[HSE06] monoclinic BaC₂O₅ (Pc) (remark: without LO-TO splitting): maximum zone-center phonon frequency (no LO-TO splitting) = 1746 cm^-1
[r²SCANh] triclinic NbSb₃O₇ (P1̄) (remark: without LO-TO splitting): maximum zone-center phonon frequency (no LO-TO splitting) = 872 cm^-1
[HSEsol] triclinic Cr₄Ti₅GeO₁₈ (P1) (remark: without LO-TO splitting): maximum zone-center phonon frequency (no LO-TO splitting) = 834 cm^-1
[r²SCANh] monoclinic Na₅Cu₃Ti₄O₁₂ (C2/m) (remark: without LO-TO splitting): maximum zone-center phonon frequency (no LO-TO splitting) = 763 cm^-1
[r²SCAN] rhombohedral Li₃MgZrNb₃W₄O₂₄ (R3) (remark: without LO-TO splitting): maximum zone-center phonon frequency (no LO-TO splitting) = 980 cm^-1
[r²SCAN] triclinic Al₇O₃(PO₄)₅ (P1) (remark: without LO-TO splitting): maximum zone-center phonon frequency (no LO-TO splitting) = 1274 cm^-1
[r²SCANh] ZrZnPN (P3m1) (remark: without LO-TO splitting): maximum zone-center phonon frequency (no LO-TO splitting) = 547 cm^-1
[r²SCAN] tetragonal SiO₂ (P4̄2₁m) (remark: without LO-TO splitting): maximum zone-center phonon frequency (no LO-TO splitting) = 1257 cm^-1; vs experimental value: SiO2 (P42/mnm): highest zone-centre phonon = 966.2 cm⁻¹ (Raman)